| Compound | Symmetry | System | experiment | Theory | Calculated band gap [eV] |
|---|---|---|---|---|---|
| cubic Na₆OTe₂ | #225 | - | - | DD-RSH-CAM | 1.71 |
| tetragonal SrRuIrSi₂ | #119 | - | - | MS2 | 0.00 |
| SnGe3 | R3m | +1% biaxial strain in the (0001) plane, other dimensions held | - | hybrid DFT (HSE06) | 0.00 |
| La2ZnTiO6 | R-3 | - | La2ZnTiO6 (P21/c): band gap = 3.9 eV (powder, diffuse reflectance) | hybrid DFT (HSE06) | 4.92 |
| monoclinic Rb₂ThAu₂Te₄ | #12 | - | - | hybrid DFT (HSE06) | 1.31 |
| tetragonal Li₃ReO₄ | #121 | at 10 GPa | - | HSEsol+SOC | 1.65 |
| GaAl2PSb2 | P3m1 | - | - | r2SCAN+D3(BJ) | 0.00 |
| rhombohedral Sc₆WO₁₂ | #148 | +5.4% shear strain between [1-100] and [0001] | - | hybrid DFT (HSE06) | 4.70 |
| tetragonal TiRuRh₂ | #123 | - | - | hybrid DFT (HSE06) | 0.00 |
| cubic ordered Mg₀.₂₅Hg₀.₇₅Te | #215 | - | - | hybrid DFT (HSE06) | 0.71 |
| Ca2SbI | R-3m | - | - | M11 | 5.99 |
| tetragonal Sn₂PbSi | #122 | - | - | optB88-vdW | 0.00 |